Calculated properties

When BaCa2Zn2 (Cmmm) is calculated with HSE06 hybrid DFT, the atomic volume is 34.9 Å³/atom.
When chalcopyrite BeSiN2 (I-42d) is calculated with MS-B86bl, the atomic volume is 8.5 Å³/atom. As measured, BeSiN2 (Pna21) has a volume of 8.36 Å³/atom (diffraction).
We ran HSE06 hybrid DFT on hexagonal Nb3W3Ge2Si (P-62m) and found that its atomic volume is 15.6 Å³/atom.
We ran HSE06 hybrid DFT on Pb3GeSi6 (R3m) and found that its atomic volume is 25.7 Å³/atom.